Task: estimate the r2SCAN, against HSE06's band edges result for the Cl_i defect in N2O3Zr3 (space group Cmcm).
Answer: donor ionization energy 3.25 eV, depth of the deepest CTL from the closest band edge 0.83 eV and defect acceptor level above the valence band edge 0.83 eV

Q: What does RPBE give for the (11-20) surface of AgSnSe2 (space group R-3m)?
A: The surface energy per unit area is 0.2 J/m^2.

Q: What does vdW-DF-cx give for PbSeSi4Te4 (space group R3m)?
A: The net magnetization is 0.0 Bohr magnetons per atom.

Q: What does r2SCAN+U+rVV10 give for Cl3CuMn (space group Pnma)?
A: The shear elastic modulus is 11 GPa and the elastic modulus (E) is 31 GPa.

Task: estimate the r2SCAN+rVV10 result for Sc6ZnTe2 (space group Pnma).
Answer: volumetric mass density 4.74 g/cm³, ΔE vs. competing phases 7 meV atom⁻¹, cohesive energy 4.28 eV per atom and DOS at the Fermi level 0.86 per eV per atom

Q: What does r2SCAN+rVV10 give for La5Ge2C2 (space group Pnma)?
A: The V/N is 25 Å³/atom.
Experimentally, La5Ge2C2 (Pbam) has a volume of 27.27 Å³/atom (diffraction).

Task: estimate the HSE06 result for Cl4SrZn (space group I4_1/a).
Answer: computed band gap Eg 5.9 eV

Task: estimate the r2SCAN+rVV10 result for Ba3Al2N4 (space group Pnna).
Answer: shear elastic modulus 36 GPa and elastic modulus (E) 95 GPa